First-principles data

When Sr2NiWO6 (tetragonal B-site ordered double perovskite, I4/m) is measured, the ordered moment is 1.9 μB (for Ni, 1.5 K, neutron powder diffraction). r2SCAN gives cubic strontium nickel tungstate a Γ-point frequency of the computational cell's topmost phonon branch of 864.7 1/cm and a highest spin moment of any atom of 1.688 μ_B.
PET-OMAD-S (machine-learned potential) predicts that the (11-20) surface of TiNb4AlC2 (P-6m2) (4.6 Å film) has a surface energy σ of 2.63 J/m2.
rVV10 predicts that a 2D sheet of tin copper oxide (SnCuO2) (P4mm) (1 layer) (remark: doubtful) has a work function φ of 5.13 eV.
r2SCAN gives a (0 0 1)-oriented surface of PdSn4 intermetallic (Ccce) (9.6 Å film) (remark: doubtful: it includes the strain energy of another functional's geometry) a surface energy σ of 0.66 J/m2.
PBEsol gives Fe2Co3Ag3 (P4mm) a density of states within about 0.4 eV of the Fermi energy of 0.875 states/eV per atom, a spin polarization around the Fermi energy of -59.26 % and a highest spin moment of any atom of 2.860 μ_B.
PET-OMat-S (machine-learned potential) predicts that titanium gallium antimonide (TiGaSb) (Fdd2) has an atomic volume of 18.8 A^3/atom.
r2SCAN predicts that the (010) surface of YPb2TaO6 (Amm2) (9.3 Å film) has an electron affinity (EA) of 3.44 eV.
PBE predicts that a (10-10)-oriented surface of nickel monoaluminide (NiAl) (R-3m) (6.3 Å film) has a mean distance to the closest neighbouring atom of 2.431 Å, a distance between the top and bottom atomic planes of the slab of 5.328 Å and a minimum interatomic distance of 2.402 Å.
Measurements on SiC (phase not stated) find a mean surface energy of 2.8 J/m² (ceramic). PET-MAD-S 1.6 (machine-learned potential) gives a (11-20)-oriented surface of carborundum (SiC) (P3m1) (7.7 Å film) a surface energy σ of 2.88 J/m2.
optB88-vdW gives a 2D sheet of 2H-tungsten(IV) telluride (4 layers) a valence band maximum below the vacuum level of 4.88 eV.
r2SCAN predicts that MoSi3C4 (P3m1) has a density of states within about 0.2 eV of the Fermi energy of 0.234 states/eV per atom.
r2SCAN predicts that MoS2Te2V (P3m1) has a density of states within about 0.4 eV of the Fermi energy of 0.210 states/eV per atom, a spin polarization around the Fermi energy of -20.24 % and a highest spin moment of any atom of 0.820 μ_B.
PBE predicts that a (0001)-oriented surface of beta-tritin tetranitride (P63/m) (8.6 Å film) (remark: doubtful: it includes the strain energy of another functional's geometry) has a surface energy σ of 1.53 J/m2.
Measurements on Cu3TaS4 (P-43m) find a = 5.514 Å (powder). PBEsol gives sulvanite-type copper tantalum sulfide a lattice parameter along the a axis of 5.414 Å.
HSEsol predicts that a neutral As vacancy (next to 2 Al and 2 In) in Al3As5In3Sb (Cm) (36-atom cell) (remark: doubtful) has a total spin moment per cell of 1 μ_B.
rev-vdW-DF2 gives a 2D sheet of platinum zinc oxide (PtZnO2) (P4/nmm) (1 layer) an average electron effective mass of 0.17 m_0.
r2SCAN predicts that CuRu intermetallic (P4/mmm) (remark: doubtful: it includes the strain energy of another functional's geometry) has a ΔH_mix from the Fm-3m end members Cu and Ru of 319.1 meV per atom.
AM05 gives NiAs-type CrSb (P63/mmc) a net magnetic moment μ of 1.26 μ_B/atom.
r2SCAN+rVV10 predicts that a (1 0 1)-oriented surface of Ti4NbRu5 intermetallic (P4/m) (11.2 Å film) (remark: doubtful: it includes the strain energy of another functional's geometry) has a surface energy σ of 3.28 J/m2.
PBE predicts that a (1 0 0)-oriented surface of PdAg2 intermetallic (C2/m) (8.5 Å film) (remark: doubtful) has a density of states within about 0.2 eV of the Fermi energy of 0.280 states/eV per atom.
PBE0@PBE gives an Au-on-Mg substitution (site 1 of 2) in magnesium zinc oxide (Mg2ZnO3) (C2/m) (1 in 12) (remark: doubtful) a calculated largest gap near E_F of 2.520 eV.
PBEsol predicts that a neutral Zr vacancy in ZrTiN2 (P3m1) (36-atom cell, from the pure elements) (remark: doubtful: it includes the strain energy of another functional's geometry) has a formation energy E_f of 4.39 eV.
PBEsol predicts that Rh3Si2 (P-3m1) has an atomic volume of 13.8 A^3/atom.
Experimentally, bulk GaSb (zincblende, F-43m) has a band gap of 0.81 eV (4 K). r2SCAN predicts that the (110) surface of zinc-blende GaSb (F-43m) (17.1 Å film) has a calculated direct gap E_g,dir of 0.849 eV.